Calculations on TaIrNiZn (I-4m2) with DFT-r2SCAN yield a lattice constant a of 3.902 Å, a c lattice constant of 7.285 Å, a ρ of 14.89 g/cm3, an average nearest-neighbor distance ⟨dNN⟩ of 2.669 Å and a shortest interatomic contact of 2.669 Å. Calculations on mercury at the copper position (Hg_Cu) in LuFe₄Cu₃O₁₂ (Im3̄) (1 out of 6) with DFT-r2SCAN (remark: doubtful) yield a lattice constant a of 7.326 Å, a doped-site bond distance d_avg, averaged over the 4 nearest neighbours of 2.183 Å and a relative change in volume per atom of 2.499 %. Calculations on zinc diarsenide (I4₁22) with DFT-r2SCAN yield a lattice constant a of 7.649 Å and a c lattice constant of 4.401 Å. Calculations on RhAl3 (P63/mmc) with DFT-r2SCAN yield a lattice constant a of 4.255 Å, a c lattice constant of 7.744 Å, a ρ of 5.028 g/cm3, an average nearest-neighbor distance ⟨dNN⟩ of 2.502 Å and a shortest interatomic contact of 2.457 Å. With DFT-r2SCAN, we obtain for RuRh₅Al₆ (Immm) a lattice constant a of 4.207 Å, a b lattice parameter of 5.955 Å and a c lattice constant of 12.62 Å. Calculations on chromium at the vanadium position (Cr_V) in Nb₂V₂C₃ (C2/m) (with 16.7% chromium) with DFT-r2SCAN yield a lattice constant a of 10.39 Å, a b lattice parameter of 3.069 Å, a c lattice constant of 5.210 Å, a doped-site bond distance d_avg, averaged over the 4 nearest neighbours of 1.985 Å and a relative change in volume per atom of -0.580 %. With DFT-PBEsol, we obtain for MgZn7SSe7 (Cm) a lattice constant a of 11.26 Å, a b lattice parameter of 7.964 Å and a c lattice constant of 9.761 Å. Calculations on Hf₃Pt₂S₃Se₇ (P3m1) with r²SCAN+D3(BJ) yield a lattice constant a of 3.683 Å and a c lattice constant of 28.82 Å. With DFT-r2SCAN, we obtain for copper at the cadmium position (Cu_Cd) in SrCd₂As₂ (P3̄m1) (1 out of 12) a lattice constant a of 4.442 Å, a c lattice constant of 7.488 Å, a doped-site bond distance d_avg, averaged over the 4 nearest neighbours of 2.699 Å and a relative change in volume per atom of -1.365 %. Calculations on P substituting for Te (next to 3 Pd) in HfPdTe4 (P-3m1) (1 in 16) with r²SCAN+rVV10 yield a lattice constant a of 3.978 Å, a doped-site bond distance d_avg, averaged over the 3 nearest neighbours of 2.436 Å and a relative change in volume per atom of -1.724 %. Calculations on B1 cadmium(II) selenide with DFT-PBEsol yield a lattice constant a of 5.628 Å. Calculations on germanium at the aluminum position (Ge_Al) in NbIrCuAl (F4̄3m) (1 out of 8) with DFT-r2SCAN yield a lattice constant a of 6.165 Å, a doped-site bond distance d_avg, averaged over the 8 nearest neighbours of 2.723 Å and a relative change in volume per atom of 0.213 %. With DFT-r2SCAN, we obtain for Mg₁₅InCu₄Ga₄ (C2) a lattice constant a of 13.87 Å, a b lattice parameter of 9.427 Å and a c lattice constant of 9.405 Å. Calculations on Co₅B₂Si (Fmmm) with DFT-r2SCAN yield a lattice constant a of 7.785 Å, a b lattice parameter of 7.785 Å and a c lattice constant of 9.761 Å. With DFT-PBEsol, we obtain for tantalum at the yttrium position (Ta_Y) in ThSi2-type yttrium disilicide (I4₁/amd) (1 out of 10) a lattice constant a of 3.845 Å, a c lattice constant of 14.91 Å, a doped-site bond distance d_avg, averaged over the 12 nearest neighbours of 2.983 Å and a relative change in volume per atom of -1.708 %. With DFT-r2SCAN, we obtain for tin at the gallium position (Sn_Ga) (6-fold site) in Ga₂GeO₅ (Pnnm) (1 out of 8) a lattice constant a of 8.159 Å, a b lattice parameter of 8.356 Å, a c lattice constant of 5.957 Å, a doped-site bond distance d_avg, averaged over the 6 nearest neighbours of 2.109 Å and a relative change in volume per atom of 3.322 %. Calculations on LaYbO3 (Pnma) with DFT-PBEsol yield a lattice constant a of 5.982 Å, a b lattice parameter of 8.368 Å and a c lattice constant of 5.791 Å. Measurements on it find a = 6.033, b = 8.432, c = 5.843 Å (powder, diffraction, on the paper's own axes). Calculations on Ca substituting for Cd in CdIn2O4 (I41/amd) (1 in 4) with DFT-r2SCAN yield a lattice constant a of 6.520 Å, a c lattice constant of 9.222 Å, a doped-site bond distance d_avg, averaged over the 4 nearest neighbours of 2.232 Å and a relative change in volume per atom of 0.663 %. Calculations on tin at the gallium position (Sn_Ga) in BaGa (I4/mmm) (with 3.12% tin) with DFT-r2SCAN yield a lattice constant a of 7.461 Å, a c lattice constant of 9.338 Å, a doped-site bond distance d_avg, averaged over the 2 nearest neighbours of 2.829 Å and a relative change in volume per atom of 0.996 %. Calculations on Zr substituting for Ti in TiCo2Al2 (I4/mmm) (1 in 5) with DFT-PBEsol yield a lattice constant a of 2.787 Å, a c lattice constant of 17.02 Å, a doped-site bond distance d_avg, averaged over the 12 nearest neighbours of 2.866 Å and a relative change in volume per atom of 1.780 %. With DFT-r2SCAN, we obtain for Au₅Ag₄Al (P4/mmm) a lattice constant a of 2.970 Å and a c lattice constant of 19.40 Å. Calculations on arsenic at the silicon position (As_Si) (next to 1 Mo, 5 Si and 4 W) in HfW₂MoSi₈ (Fmmm) (1 out of 16) with DFT-r2SCAN yield a lattice constant a of 6.510 Å, a b lattice parameter of 6.489 Å, a c lattice constant of 15.99 Å, a doped-site bond distance d_avg, averaged over the 10 nearest neighbours of 2.684 Å and a relative change in volume per atom of 0.793 %. With DFT-r2SCAN, we obtain for TiNbMo₂N₄ (P6̄m2) a lattice constant a of 2.878 Å, a c lattice constant of 11.29 Å, a ρ of 7.971 g/cm3, an average nearest-neighbor distance ⟨dNN⟩ of 2.171 Å and a shortest interatomic contact of 2.149 Å. With DFT-r2SCAN, we obtain for yttrium at the barium position (Y_Ba) in Ba₂LaTaO₆ (R3̄) (with 25% yttrium) a lattice constant a of 6.122 Å, a c lattice constant of 14.52 Å, a doped-site bond distance d_avg, averaged over the 3 nearest neighbours of 2.315 Å and a relative change in volume per atom of -2.991 %. With DFT-r2SCAN, we obtain for Ti₆AlAs₂ (P31m) a lattice constant a of 6.840 Å and a c lattice constant of 3.628 Å. With DFT-HSE06, we obtain for MgAl2O4 (Cmcm) a lattice constant a of 2.772 Å, a b lattice parameter of 9.158 Å and a c lattice constant of 9.359 Å. Measurements on MgAl2O4 (Cmcm) find a = 2.798, b = 9.253, c = 9.446 Å (single crystal, single-crystal X-ray diffraction, on the paper's own axes). Calculations on gold at the mercury position (Au_Hg) in Ba₂Hg (I4/mmm) (1 out of 9) with DFT-r2SCAN yield a lattice constant a of 4.203 Å, a c lattice constant of 15.41 Å, a doped-site bond distance d_avg, averaged over the 8 nearest neighbours of 3.488 Å and a relative change in volume per atom of -0.918 %. With DFT-r2SCAN, we obtain for aluminum at the germanium position (Al_Ge) in FeNi₂GeO₆ (R3) (1 out of 4) a lattice constant a of 4.919 Å, a c lattice constant of 13.50 Å, a doped-site bond distance d_avg, averaged over the 6 nearest neighbours of 1.913 Å and a relative change in volume per atom of -0.953 %. With DFT-r2SCAN, we obtain for iron at the copper position (Fe_Cu) in Ag₂CuSnSe₄ (I4̄) (1 out of 4) a lattice constant a of 5.988 Å, a c lattice constant of 11.48 Å, a doped-site bond distance d_avg, averaged over the 4 nearest neighbours of 2.407 Å and a relative change in volume per atom of 0.962 %. Calculations on SrCu7O12 (Im-3) with DFT-r2SCAN yield a lattice constant a of 7.257 Å. With r²SCAN+D3(BJ), we obtain for Si substituting for Se (site 4 of 4) in 4H-NbSe2 (P-6m2) (3.12% Si) a lattice constant a of 3.482 Å, a c lattice constant of 25.28 Å, a doped-site bond distance d_avg, averaged over the 3 nearest neighbours of 2.499 Å and a relative change in volume per atom of 1.076 %. Calculations on molybdenum at the manganese position (Mo_Mn) (next to 12 Ni) in Mn₂CoNi₅ (P4/mmm) (1 out of 8) with DFT-r2SCAN yield a lattice constant a of 3.582 Å, a c lattice constant of 7.069 Å, a doped-site bond distance d_avg, averaged over the 12 nearest neighbours of 2.521 Å and a relative change in volume per atom of 0.433 %.